Computed values

Formula	Symmetry	System	experiment	Functional	Bulk modulus [GPa]
Ni-W compound NiW	P4/mmm, #123	on the lattice of NiFe	-	PBEsol	598
tantalum niobium phosphide (TaNbP2)	Imm2, #44	-	-	PBE	197
BiSbSe2Te	R3m, #160	-	BiSbSe2Te (alloy, R-3m): bulk modulus = 46.5 GPa (high-pressure X-ray diffraction)	r²SCAN+D3(BJ)	33
hexagonal potassium bismuthide	P63/mmc, #194	-	-	PBE	10
magnesium cadmium mercury selenide (MgCdHgSe3)	P3m1, #156	-	-	PET-OMAD-S (machine-learned potential)	48
GaP (gallium(III) phosphide)	-	-	bulk modulus = 89 GPa (cubic)	PBE	76
copper indium gallium oxide (Cu2InGaO4)	P-3m1, #164	-	-	SevenNet-l3i5+D3(BJ) (machine-learned potential)	148
hafnium titanium nitride (HfTi2N3)	P21/m, #11	-	-	SevenNet-l3i5 (machine-learned potential)	267